Q: What does r2SCAN give for tetragonal Pt9ScV2 (P4/mmm)?
A: The principal EFG component Vzz at the Sc site is 0.20 ×10²¹ V/m², the ηQ(Sc) is 0.00, the magnitude of the Sc quadrupole coupling constant is 1.09 MHz, the frequency of the uppermost Sc NQR line is 0.233 MHz, the principal EFG component Vzz at the V site is -0.27 ×10²¹ V/m² and the ηQ(V) is 0.00.

Task: estimate the r2SCAN result for tetragonal OPb2Zr6 (P4/mnc).
Answer: reflectance at 450 nm 47 %, reflectance at 550 nm 48 %, reflectance at 633 nm 51 % and reflectance at 650 nm 51 %

Q: What does HSE06 give for triclinic AlPS2Se2 (P1)?
A: The calculated smallest valence-to-conduction band separation at the same k-point is 3.07 eV and the bandgap calculated with spin–orbit coupling (SOC) is 2.59 eV.

Q: What does r2SCAN give for tetragonal Ga2In2La (I4/mmm)?
A: The ε2^inter(3 eV) is 18 and the ε2^inter(5 eV) is 5.6.

Q: What does r2SCAN give for monoclinic Au4Ca3Ge2 (C2/m)?
A: The partial DOS of Ca 3d states at EF per eV and Ca atom is 0.37, the partial DOS of Au 5d states at EF per eV and Au atom is 0.10, the partial DOS of Ge 4s states at EF per eV and Ge atom is 0.041 and the partial DOS of Ge 4p states at EF per eV and Ge atom is 0.73.

Task: estimate the r2SCAN result for ScMn2BC (Cmcm).
Answer: single-crystal elastic constant C11 286 GPa, single-crystal elastic constant C12 125 GPa, single-crystal elastic constant C13 116 GPa, single-crystal elastic constant C22 293 GPa, single-crystal elastic constant C23 55.7 GPa and single-crystal elastic constant C33 364 GPa

Task: estimate the r2SCAN+U result for trigonal NpO6SrZr (P-31c).
Answer: electron occupation of the 2p subshell per oxygen atom 4.7 and centre of gravity of the occupied O 2p states with respect to the top of the valence band -2.10 eV

Q: What does r2SCAN give for DyPtGe (Pnma) (remark: 4f levels left out)?
A: The bandgap calculated with spin–orbit coupling (SOC) is 0.00 eV.

Q: What does r2SCAN give for tetragonal NbSc4Zn5 (P4/mmm)?
A: The ρλ figure of merit along the worst transport axis is 17.6 ×10⁻¹⁶ Ω m².

Q: What does r2SCAN give for orthorhombic Mn2Pt3Ti (Cmmm)?
A: The formation enthalpy is -0.82 eV per atom.

Q: What does r2SCAN give for tetragonal Al5HfRh2 (I4/mmm)?
A: The D(EF) is 0.48 per eV per atom.

Task: estimate the r2SCAN result for orthorhombic B4Mn2Sc (Immm).
Answer: dNN(B–B) 1.78 Å, Mn–B nearest-neighbor distance 2.17 Å and Sc–B nearest-neighbor distance 2.42 Å

Task: estimate the r2SCAN result for Mg2[B2O4(OH)](OH) (P21/c).
Answer: hole mass along the b-axis 6.8 m₀ and mh* (∥ a) 24 m₀

Task: estimate the r2SCAN result for La2Ni3Al9 (C2/c).
Answer: electron occupation of the 3p subshell per aluminum atom 2.1 and occupied Al 3p band center relative to the Fermi level -3.84 eV

Task: estimate the HSE06 result for yavapaiite (ferric potassium sulfate).
Answer: maximum absolute site-projected moment within Fe spheres 4.09 μ_B

Task: estimate the r2SCAN result for K4Na2TeO6 (P21/c).
Answer: atomic volume 15.3 Å³/atom
Measurements on it find a volume of 15.38 Å³/atom (diffraction).